First-principles data

* ZnNaF3 (space group Pm-3m, cubic): PBEsol compression modulus 82 GPa [measured: ZnNaF3 (Pnma): bulk modulus 64.98 GPa (powder, synchrotron X-ray diffraction in a diamond anvil cell)]
* Zn3Na (space group Pm-3m, cubic): PBEsol (remark: doubtful) D(E) averaged from about 0.2 eV below to about 0.2 eV above E_F 0.320 states/eV per atom, mean Fermi speed 11.69 10⁵ m/s
* LuRbSe2 (space group R-3m, rhombohedral): PBEsol (remark: without LO-TO splitting) maximum zone-center phonon frequency (no LO-TO splitting) 174 1/cm
* TiTa2N3 (space group P-6m2): MACE-MPA-0 (machine-learned potential) heat of formation -1.22 eV/atom
* CuAu-ordered GaAlN2 (space group P-4m2), +0.5% biaxial strain in the (001) plane: HSE06@PBE calculated electronic band gap 4.14 eV
* Si2GeC (space group P-4m2, tetragonal): SCAN D(E) averaged from about 0.4 eV below to about 0.4 eV above E_F 0.125 states/eV per atom
* Al2GaBN4 (space group I-42m, tetragonal): PBEsol heat of formation -1.10 eV/atom
* CaC2-type BaO2, +2.4% isotropic strain within the (001) plane: SevenNet-0 (machine-learned potential) volume 18.0 A^3/atom [measured: unstrained BaO2 (I4/mmm): volume 16.52 Å³/atom (diffraction)]